Computed values

PBEsol run on FeClI, nanosheet finished: total magnetic moment per atom = 1.33 μB per atom
PBE run on La2RuAlO6 (space group #123), under 9 GPa finished: total magnetic moment per atom = 0.05 μB per atom
PBEsol run on SrFe2ZrO6 (space group #123), under 12 GPa finished: total magnetic moment per atom = 0.32 μB per atom
HSE03 run on VF2 (space group P42/mnm) finished: total magnetic moment per atom = 1.00 μB per atom
PBEsol run on ThCo2Ge2 (space group P4/nmm), spins alternating (110) planes (remark: doubtful) finished: total magnetic moment per atom = 0.05 μB per atom
PBEsol run on FeCoNi2 (space group #47), keeping the FeCoPt2 lattice finished: total magnetic moment per atom = 1.54 μB per atom
r²SCAN run on Na3Li2CoO4 (space group Pmn21) finished: total magnetic moment per atom = 0.00 μB per atom
PBE run on Ca2FeO3Cl, sheet, -2% biaxial strain in its plane finished: total magnetic moment per atom = 0.59 μB per atom
PBE+U run on K3NiVO4 (space group Cmcm) finished: total magnetic moment per atom = 0.00 μB per atom
PBEsol run on MnCoAs (space group #129), +2% (001) biaxial strain finished: total magnetic moment per atom = 1.05 μB per atom
PBEsol run on Heusler MnNi2Sn, ε_[110] = +2%, uniaxial finished: total magnetic moment per atom = 0.99 μB per atom [measured: unstrained MnNi2Sn (Fm-3m): saturation moment per atom = 1.012 μB (saturation magnetisation)]
r²SCAN run on TiCu (space group #123) finished: total magnetic moment per atom = 0.49 μB per atom
PBE+U run on Li2CrF6 (space group #136), ε_[001] = +1%, uniaxial finished: total magnetic moment per atom = 0.22 μB per atom
r²SCAN run on CsFe4O5F (space group #12) finished: total magnetic moment per atom = 0.00 μB per atom
PBEsol run on Ce3Tl (space group Pm-3m) finished: total magnetic moment per atom = 0.57 μB per atom
PBE run on Li3FeN2 (space group Ibam), at 12 GPa finished: total magnetic moment per atom = 0.11 μB per atom